Calculations on triclinic gold indium telluride AuInTe2 (No. 1) with rVV10 (remark: doubtful: the gap is so narrow that the bands may be inverted) yield an effective mass of electrons of 0.23 m_0.
Calculations on trigonal silver lithium lanthanum phosphide AgLi2LaP2 (No. 164) (+3% uniaxial strain along [0001]) with TASK yield a computed lowest direct bandgap of 1.126 eV.
With r²SCAN+SOC, we obtain for tetragonal Mg5PdZn intermetallic (No. 123) an electronic DOS in a window of about ±0.2 eV centered on the Fermi energy of 0.362 states/eV per atom.
With DFT (LDA), we obtain for orthorhombic gallium aluminum phosphide Ga4AlP5 (No. 44) (remark: doubtful) an effective mass of electrons of 0.33 m_0.
With r²SCAN-L, we obtain for Mo2Si (I4/mmm) a ΔEf of -0.10 eV atom⁻¹.
With BEEF-vdW, we obtain for tetragonal TiMnPt2 intermetallic (No. 139) an electronic DOS in a window of about ±0.4 eV centered on the Fermi energy of 0.766 states/eV per atom, a DOS spin polarization near EF of -45.20 % and a largest local spin magnetic moment μ_spin of 3.492 Bohr magnetons.
Measurements on GaP (zincblende, F-43m) find a bulk modulus of 88 GPa. Calculations on tetragonal gallium phosphide GaP (No. 136) with DFT-r2SCAN yield an incompressibility of 82 GPa.
Calculations on monoclinic iridium tin telluride IrSnTe (No. 14) with DFT-r2SCAN yield a ΔEf of -0.39 eV atom⁻¹.
Experiment gives CoSi (P213) a C11 of 354.3 GPa (single crystal, 6.5 K, sound velocities), a C12 of 131.3 GPa (single crystal, 300 K) and a C44 of 115.9 GPa (single crystal, 300 K). Calculations on B20 CoSi with DFT-r2SCAN yield a G_VRH of 133.1 GPa, an E_VRH of 338.6 GPa, an elastic modulus C11 of 420.2 GPa, an elastic modulus C12 of 161.0 GPa, an elastic modulus C44 of 135.5 GPa and an isotropic Poisson ratio (VRH) of 0.272.
With DFT-PBEsol, we obtain for cubic HfOs4Pt intermetallic (No. 216) a softest optical mode frequency at q = 0 (negative if unstable) of -54.46 cm⁻¹.
With DFT-r2SCAN, we obtain for rhombohedral sodium lead cadmium chloride Na2PbCdCl6 (No. 146) a ΔEf of -1.65 eV atom⁻¹.
Calculations on orthorhombic Pb4SSe2Te (No. 25) with DFT-HSE06 yield a computed bandgap energy of 0.71 eV.
With DFT-r2SCAN, we obtain for Mg3Hf2 (R-3m) (remark: without LO-TO splitting) a top zone-centre optical mode of 254 cm⁻¹.
With PBEsol+SOC, we obtain for NiIr2 (P-3m1) an electronic DOS in a window of about ±0.2 eV centered on the Fermi energy of 1.340 states/eV per atom.
Calculations on CaAuZn3 (I4mm) with WC yield an electronic DOS in a window of about ±0.2 eV centered on the Fermi energy of 0.446 states/eV per atom.
Calculations on Nb3Mo3SnGe (R3) with DFT-r2SCAN yield a cell length a of 7.228 Å, a length of lattice vector c of 8.871 Å, a theoretical density of 9.407 g cm⁻³ and a mean distance to the closest neighbouring atom of 2.598 Å.
With rMS-RPBEl, we obtain for tetragonal ScIr2In intermetallic (No. 123) an electronic DOS in a window of about ±0.2 eV centered on the Fermi energy of 0.197 states/eV per atom and an average electron speed at the Fermi level of 5.836 10⁵ m/s.
With HISS, we obtain for rhombohedral WAl5 intermetallic (No. 155) (+2.4% uniaxial strain along [1-100]) a volume of 15.2 Å^3/atom.
With DFT-r2SCAN, we obtain for orthorhombic Be5STe4 (No. 44) a static relative permittivity of 8.4.
With DFT-PBEsol, we obtain for Ta4N3 (I4/mmm) (+1.6% uniaxial strain along [001]) an electronic DOS in a window of about ±0.2 eV centered on the Fermi energy of 0.329 states/eV per atom, a ΔE vs. the undeformed cell of 5.471 meV/atom and a uniaxial tensile stress (negative in compression) of 9.170 GPa.
With PET-OMAD-S (machine-learned potential), we obtain for monoclinic Al5P2As3 (No. 8) an incompressibility of 74 GPa.
With TPSSh, we obtain for tetragonal AlIn2AsSb2 (No. 119) (+3% biaxial strain in the (001) plane) a computed lowest direct bandgap of 0.370 eV.
Calculations on Al2PAsO8 (Cmmm) (+3.6% shear strain between [001] and [100]) with DFT (LDA) yield a computed bandgap energy of 1.85 eV.
Calculations on tetragonal NiPdAu2In8 intermetallic (No. 139) with DFT-PBEsol yield an incompressibility of 84 GPa.
With PET-OMAD-S+D3(BJ) (machine-learned potential), we obtain for monoclinic Zn2CaPI3 (No. 6) an incompressibility of 24 GPa.
With SevenNet-l3i5 (machine-learned potential), we obtain for tetragonal lithium magnesium lead selenide Li2MgPbSe4 (No. 82) an incompressibility of 27 GPa.
With MS2, we obtain for BaYTe2 (R-3m) (remark: doubtful: it includes the strain energy of another functional's geometry) a ΔEf of -1.65 eV atom⁻¹.
Calculations on FeF4 (Cmmm) (+1.5% uniaxial strain along [100], other dimensions held) with rVV10 (remark: not the ground state) yield a highest Gamma-point phonon wavenumber of the calculated cell of 748.1 cm⁻¹, a largest local spin magnetic moment μ_spin of 3.013 Bohr magnetons, a ΔE vs. the undeformed cell of 0.234 meV/atom and a uniaxial tensile stress (negative in compression) of 0.242 GPa.
Calculations on tetragonal Cd4SSe2Te (No. 115) with PBEsol+D3(BJ)-ATM yield a volume of 27.8 Å^3/atom.
With DFT-HSE06, we obtain for beta-Y2Si2O7 (C2/m) (-1% biaxial strain in the (001) plane) a computed bandgap energy of 6.70 eV.
With DFT-r2SCAN, we obtain for monoclinic ZnAu2Al intermetallic (No. 8) an electronic DOS in a window of about ±0.2 eV centered on the Fermi energy of 0.213 states/eV per atom, an average electron speed at the Fermi level of 11.27 10⁵ m/s, a direction-averaged ωp of 7.239 eV and a ⟨ρλ⟩ (orientational average) of 12.02 10⁻¹⁶ Ω m².
Calculations on Ga2Al4PNAs4 (Cm) (+3% shear strain between [001] and [010]) with DFT-HSE06 yield a mean distance to the closest neighbouring atom of 2.206 Å, a shortest Al–neighbor distance in the first coordination shell of 1.922 Å and a longest Al–X distance (X = first-shell neighbor) of 2.428 Å.